Computed values

At the PET-OMAD-S (machine-learned potential) level, AgInSe2 in R-3m (under uniaxial strain of +2% in the [11-20] direction) shows a V/N of 21.8 Å³ per atom. In the lab, unstrained AgInSe2 (I-42d) shows a volume of 27.00 Å³/atom (diffraction). According to HSE06, Ag6Si in P4/mmm has a V/N of 18.1 Å³ per atom. At the PBEsol level, Ta6V6PdPt3 in R3 shows a V/N of 15.2 Å³ per atom. At the HSE06+D3 level, MgGeO3 in P21/m (under uniaxial strain of -1.5% in the [010] direction) shows a V/N of 12.0 Å³ per atom. In the lab, unstrained MgGeO3 (C2/c) shows a volume of 10.88 Å³/atom (293 K, diffraction). At the r2SCAN level, Hf9Ni11 in I4/m (P = 2 GPa) shows a V/N of 15.2 Å³ per atom. At the PBEsol level, ordered FrZn0.5Cd0.5As in P-6m2 (+0.5% (0001) biaxial strain) shows a V/N of 33.3 Å³ per atom. According to r2SCAN, Fe5Si in P-62m (remark: doubtful) has a V/N of 11.7 Å³ per atom. At the SevenNet-0 (machine-learned potential) level, Pt2FePd in Imm2 shows a V/N of 14.4 Å³ per atom. At the r2SCAN+D3(BJ) level, SnSSe in Pbcm shows a V/N of 31.0 Å³ per atom. According to vdW-DF3-opt2, Ge2CdO2I2 in C2/m has a V/N of 22.9 Å³ per atom. According to PBEsol, Co2FeGa in Fm-3m has a V/N of 11.2 Å³ per atom. As measured, it has a volume of 11.80 Å³/atom (diffraction). At the PET-MAD-S 1.6 (machine-learned potential) level, Pb6SSeTe4 in Cm shows a V/N of 32.9 Å³ per atom.